Computed values

formula, symmetry, system, theory, volume [A^3/atom], experiment
VTeCl, C2/m, -, HSE06+D3(BJ), 20, -
ZrTi4VN6, R3, -, r²SCAN+SOC, 10, -
CaMg3H4P4, P2, -, GGA-PBEsol, 17, -
Ba2Zn2AsSbF2, P4mm, -1.5% uniaxial strain parallel to [100], PET-MAD-S 1.6 (machine-learned potential), 23, -
GeSi5C5Sn, P3m1, at 10 GPa, rMS-RPBEl, 12, -
Cd3Zn3S4Se2, P3m1, -, r²SCAN, 24, -
Zr3NbO8, P-43m, -, r²SCAN, 11, -
TiMoS4, R3m, -, BEEF-vdW, 20, -
AgTl4AlSe8, P-42m, -, optB88-vdW, 30, -
Al2SSe2, Cm, -, GGA-PBEsol, 23, -
ordered Si0.5Sn0.5, Pmma, at p = 8 GPa, r²SCAN0, 24, -
Ba2Sc2Ag2Te5Se, Amm2, -, r²SCAN+D3(BJ)-ATM, 29, -
Ag4CuGaAs, P4/mmm, -, GGA-PBEsol, 17, -
MoV2S6, R-3, -, rVV10, 18, -
Nb3CuAu2Zn6, Cmmm, -1.2% uniaxial strain parallel to [010], r²SCAN, 15, -
MgZn3Te4, P-4m2, -, GGA-PBEsol, 29, -
CaLu2O4, Fd-3m, -, PET-OMat-S+D3(BJ) (machine-learned potential), 15, CaLu2O4 (Pnma): volume 13.29 Å³/atom (diffraction)
TaWGeSi3, P4mm, +0.8% biaxial strain in the (100) plane, GGA-PBEsol, 14, -
TaIr7, Fm-3m, -, BEEF-vdW, 15, -
Mg2ZnCu2O5, Imm2, -, LDA, 11, -
Mg2Hg2S3Se, R3m, -3% biaxial strain in the (11-20) plane, r²SCAN, 24, -
VMoC2, R3m, -, BLYP, 10, -
chalcopyrite MgSiP2, I-42d, -1% uniaxial strain parallel to [110], GGA-PBEsol, 21, unstrained MgSiP2 (I-42d): volume 20.65 Å³/atom (diffraction)
Mg2Pd3Zn, P4/mmm, -, MS-B86bl, 15, -
HfSn2S6, R-3, -, optB88-vdW, 23, -
VCr3, Fm-3m, -, LAK, 12, -
LaAg2InO4, P-3m1, -, GGA-PBEsol, 17, -
Sc2AgZn, Cmcm, -, HSE, 20, -
Mo2CuNi, Pmm2, -, HISS, 13, -
TiTaWMo, Cmm2, -, HSE, 16, -
KIn3Br4, Cmmm, -, r²SCAN, 36, -
LaInZnSn, Pmmm, -, GGA-PBEsol, 24, -